| Compound | Symmetry | Case | Theory | Remark | Result | measured |
|---|---|---|---|---|---|---|
| Ti₃Ni₅ | Im3̄m | - | EAM (force field) | - | average volume per atom 13.5 A^3/atom | - |
| PbAl2ZrO6 | I-42m | at 20 GPa | r2SCAN | - | relative volume change -7.875 % | - |
| P₂Pb₂O₇ | Fd3̄m | - | r2SCAN | - | heat of formation -1.20 eV/atom | - |
| Mn₄Ag₃O₈ | Pmmn | - | r2SCAN | - | magnetic moment per atom 1.00 μB per atom | - |
| WSeTe | - | freestanding sheet, +4.5% biaxial strain in its plane | PBE | - | mean NN distance 2.652 angstrom; geometric thickness (center to center of the outermost atoms) 3.384 angstrom; shortest W nearest-neighbour distance 2.602 angstrom; largest W–ligand distance in the first coordination shell 2.754 angstrom | - |
| Ge | - | sheet | PBE | - | mean NN distance 2.371 angstrom; geometric thickness (center to center of the outermost atoms) 0.000 angstrom; lattice parameter a 4.107 angstrom; average of the 3 shortest interatomic distances from the Ge site 2.371 angstrom | - |
| GeSb2Se2Te2 | - | sheet | rev-vdW-DF2 | doubtful: it includes the strain energy of another functional's geometry | heat of formation -0.14 eV/atom | - |
| AgThCuS₃ | Cmcm | - | r2SCAN | - | heat of formation -1.19 eV/atom | - |
| HfTiPtSe6 | P3m1 | - | PBE+D3(BJ) | - | heat of formation -0.92 eV/atom | - |
| Ti₂TaNbSi₂Ge₂ | Pmm2 | +1% biaxial strain in the (010) plane | PBE | - | lattice parameter a 3.656 angstrom; b-axis lattice constant 4.616 angstrom; cell length c 7.652 angstrom; crystal density 7.343 g/cm^3; mean NN distance 2.606 angstrom; shortest Ti nearest-neighbour distance 2.565 angstrom | - |
| ordered Zr₀.₅Ti₀.₅N | P4/mmm | -0.5% uniaxial strain along [001] | PBE | without LO-TO splitting | ω_max(Γ) 563 cm^-1 | - |
| diamond cubic silicon | - | - | WC | - | average volume per atom 20.1 A^3/atom | volume = 20.02 Å³/atom (298 K, diffraction) |
| BN | F-43m | -1.5% uniaxial strain along [111] | PBE+D4 | - | E_strain 4.316 meV atom⁻¹; σ_uniaxial (tensile > 0) -15.45 GPa | - |
| AgAu₄Pd | P6̄m2 | at 3 GPa | EAM (force field) | - | average volume per atom 16.5 A^3/atom | - |
| La2SnN2S2 | P-6m2 | at 1 GPa | HSE06 | doubtful: the step to a band edge, which was taken from another method's bands, may not hold here | calculated band gap 0.00 eV | - |
| Cs₂RbYF₆ | Fm3̄m | - | r2SCAN | - | calculated band gap 7.23 eV | - |
| KCoGeO₄ | Pna2₁ | - | r2SCAN | - | largest on-site spin moment 2.990 Bohr magnetons | - |
| hexagonal GST-147 | P3̄m1 | +1.2% biaxial strain in the (0001) plane | HSE03 | - | calculated band gap 0.35 eV | GeSb4Te7 (amorphous): optical gap = 0.5 eV (film, optical transmission) |
| NbMoCSi | R3m | - | PBEsol | - | average volume per atom 13.4 A^3/atom | - |
| BiRuO₃ | R3m | - | PBE | - | lattice parameter a 5.782 angstrom; cell length c 6.964 angstrom; crystal density 8.845 g/cm^3; mean NN distance 2.067 angstrom | - |
| AgYS₂ | R3̄m | - | HSE06 | - | calculated band gap 3.07 eV | - |
| MnFePd₆ | Fm3̄m | +3% biaxial strain in the (001) plane | PBEsol | doubtful | spin polarization near EF -25.58 % | - |
| CsCl-type ScRu | - | at 16 GPa | MACE-MPA-0 (machine-learned potential) | - | average volume per atom 15.2 A^3/atom | ScRu (Pm-3m) at ambient pressure: volume = 16.43 Å³/atom (diffraction) |
| CoFe | P6̄m2 | - | LAK | - | DOS within ~0.2 eV of EF 1.767 states/eV per atom; ⟨vF⟩ 2.504 10⁵ m/s | - |